Computed values

ScLiSn in F$\bar{4}$3m, Sc$_\text{Sn}$[0], simulation box of 24 atoms; PBEsol; DOS within ~0.4 eV of E$_{F}$: 0.590 states/eV per atom
HfZrCN in R$\bar{3}$m, Hf$_\text{Zr}$[0], simulation box of 32 atoms; AM05; DOS within ~0.4 eV of E$_{F}$: 0.230 states/eV per atom
orthorhombic NiGe in Pnma, (010) surface plane, film 7.0 angstroms in thickness; revPBE; computed band-gap energy: 0.00 eV
BiSi$_{2}$TaO$_{8}$ in I$\bar{4}$m2, (100) surface plane, film 3.4 angstroms in thickness; HSE06@PBE; computed minimum direct band gap: 3.359 eV
Si$_{5}$C in Imm2, (100) surface plane, film 7.1 angstroms in thickness; PBE; E$_{vac}$ − E$_{F}$: 4.92 eV
2H-MoS$_{2}$ in P6$_{3}$/mmc, V$_\text{Mo}$[0], simulation box of 24 atoms; LDA (remark: doubtful: the moment doesn't fit the electron count, so bands are partly filled on this k-mesh); net spin magnetization integrated over the cell: 1.548 μB; maximum atom-resolved spin moment: 0.204 μB
Si$_{2}$CGe in P$\bar{4}$m2, Ga$_\text{Si}$, doped with 25% gallium; r2SCAN+D3(BJ); DOS within ~0.4 eV of E$_{F}$: 0.105 states/eV per atom
Al in Fm$\bar{3}$m; optB88-vdW; DOS within ~0.4 eV of E$_{F}$: 0.402 states/eV per atom; direction-averaged Drude plasma frequency: 12.43 eV; directionally averaged resistivity–mean free path product: 5.056 10⁻¹⁶ Ω m² [experiment: plasma energy 15.1 eV (Drude plasma energy), product of resistivity and mean free path 7.6 10⁻¹⁶ Ω m² (single crystal, by Fuchs' model, residual resistivity against thickness)]
AgCrP$_{2}$Se$_{6}$ in C2; PBE; hole effective mass (harmonic mean over directions): 0.628 m_0; maximum atom-resolved spin moment: 3.098 μB
Tl$_{2}$VCS in P$\bar{6}$m2, (11$\bar{2}$0) surface plane, film 6.9 angstroms in thickness; PBEsol (remark: doubtful); DOS within ~0.2 eV of E$_{F}$: 0.456 states/eV per atom; spin polarization near the Fermi level: 56.92 %
CdI2-type NiO$_{2}$, 2D sheet, layer count 1; PBE+D3(BJ); cleavage energy E$_{cl}$: 0.32 J/m2
SiH in P$\bar{3}$m1, 2D sheet, 2-layer; rev-vdW-DF2; CBM depth below vacuum: 3.20 eV
ordered Sc$_{0.8}$In$_{0.2}$N in C2/m, (110) surface plane, film 12.1 angstroms in thickness; PBE; CBM depth below vacuum: 2.99 eV
IrSe2 in C2/m; r2SCAN; V/N: 19.6 Å³ per atom [experiment: IrSe2 (Pnma): volume 19.35 Å³/atom (diffraction)]
ordered In$_{0.75}$Ga$_{0.25}$Se in Pm, 2D sheet, 2-layer; revPBE+D3(BJ); effective mass of electrons: 0.16 m_0
W$_{4}$Mo$_{3}$ in I4/mmm, (101) surface plane, film 9.3 angstroms in thickness; PBEsol (remark: doubtful); DOS within ~0.2 eV of E$_{F}$: 0.794 states/eV per atom